With HSE, we obtain for AcBr$_7$Sn$_2$ (space group Pm) a theoretical least direct gap of 3.02 eV.
With r2SCAN+rVV10, we obtain for AsCaK (space group P6$_3$/mmc) a volume of 27 Å³ per atom.
Calculations on FeOCl·H$_2$O (space group Aem2) with r2SCAN+rVV10 yield a lead of parallel spins over the best other order of -459 meV per magnetic atom.
Calculations on AsIIr (space group P-3m1) with r2SCAN+D4 yield a net moment of 0.0 μB per atom.
With r2SCAN+D4, we obtain for H$_2$SO$_4$ (sulfuric acid) (space group C2/c) a density of 2.20 g/cm³ and an energy above competing phases of -32 meV/atom.
With r²SCAN, we obtain for Au$_3$Mn (space group Pmmn) a bulk modulus of 136 GPa.
Calculations on AuRbSe$_2$Zn (space group Cmme) with HSEsol yield a net moment of 0.0 μB per atom.
With HSE, we obtain for Bi6Mg3Te2Br8 (space group P-1) a theoretical least direct gap of 1.68 eV.
Calculations on Li$_3$SmTl$_4$ (space group Cmcm) with the free ion's multiplets yield a free f ion's effective moment at 300 K of 1.6 μB.
Calculations on LaGdI6 (space group R-3) with r2SCAN+rVV10 yield an energy of formation of -1.6 eV per atom.
Calculations on Hf$_2$N$_2$Se (space group P-3m1) with HSE yield an energy of formation of -1.8 eV per atom.
With r2SCAN+U, we obtain for FeV3O9 (space group P63/m) a density of 2.44 g/cm³ and an energy above competing phases of 32 meV/atom.
Calculations on Mg$_5$O$_8$V$_3$ (space group C2) with r2SCAN+U yield an energy of formation of -2.7 eV per atom.
Calculations on Cl$_8$Ga$_2$Hg$_3$S$_2$ (space group P-3m1) with GGA-PBE yield an energy of formation of -0.9 eV per atom.
Calculations on La$_4$SSbSe$_2$ (space group I4/mmm) with GGA-PBE yield a volume of 29 Å³ per atom.
With r2SCAN+U+rVV10, we obtain for Br$_3$InTi (space group C2/m) a density of 4.47 g/cm³ and an energy above competing phases of 45 meV/atom.
With r²SCAN, we obtain for Al$_2$Ni$_2$Si (space group P-3m1) a theoretical band gap of 0.0 eV.
Calculations on KCuMnO4 (space group P21/m) with r2SCAN+U yield an energy of formation of -1.5 eV per atom.
As measured, Be2SiO4 (R-3) has a band gap of 8.5 eV (single crystal, 300 K, estimate from VUV reflection and luminescence excitation spectra). Calculations on Be2SiO4 (space group Pmn21) with HSE yield a theoretical band gap of 8.1 eV.
With r²SCAN, we obtain for AgCl$_6$Li$_2$Lu (space group C2/m) a volume of 23 Å³ per atom.
With HSE, we obtain for ordered Ba$_{1.5}$Ca$_{0.5}$SiO$_4$ (space group P-3m1) a theoretical least direct gap of 6.48 eV.
Calculations on CsF$_4$Fe (space group I4$_1$/a) with r2SCAN+U yield a volume of 20 Å³ per atom.
Calculations on BaN$_4$P$_2$ (space group I-4m2) with r²SCAN yield an electronic permittivity by r2SCAN of 3.75.
With RPBE, we obtain for Mo$_3$Ni$_2$O$_8$ (space group P6$_3$mc) (compare: mixture) a volume in RPBE of 11.40 Å³ per atom, a formation energy in RPBE of -1.386 eV per atom and a largest moment on an atom in RPBE of 1.51 μB.
With r2SCAN+U, we obtain for Ba$_2$MnO$_6$U (space group Fm-3m) a volume of 15 Å³ per atom.
With r2SCAN+rVV10, we obtain for Br$_5$CsPb$_2$ (space group P4/mbm) a volume of 35 Å³ per atom.
Calculations on AlMnSi (space group P3$_1$12) (NSP calculation) with GGA-PBE yield a theoretical band gap of 0.4 eV.
With r²SCAN, we obtain for Li$_7$P$_5$ (space group I-42m) a volume of 16 Å³ per atom.
With r2SCAN+rVV10, we obtain for AcOCl (actinium oxychloride) (space group P4/nmm) a net moment of 0.0 μB per atom.
Calculations on FeLiO$_6$Si$_2$ (space group P2$_1$/c) (element: Li) with r2SCAN+U yield an energy above rivals once emptied of Li of 153 meV per atom.
With GGA-PBE, we obtain for BaMg$_2$Sb$_2$ (space group P-3m1) a net moment of 0.0 μB per atom.
With r²SCAN, we obtain for La$_3$O$_6$Y (space group Pm) an electron mass in the lightest direction of 1.32 mₑ, an electron mass in the heaviest direction of 2.16 mₑ, a density-of-states mass of the electrons of 2.52 mₑ, an electrons' distance to the next band at their edge of 0.46 eV, an electrons' least distance to the next band, among the states near their edge of 0.19 eV and a hole mass in the lightest direction of 1.24 mₑ.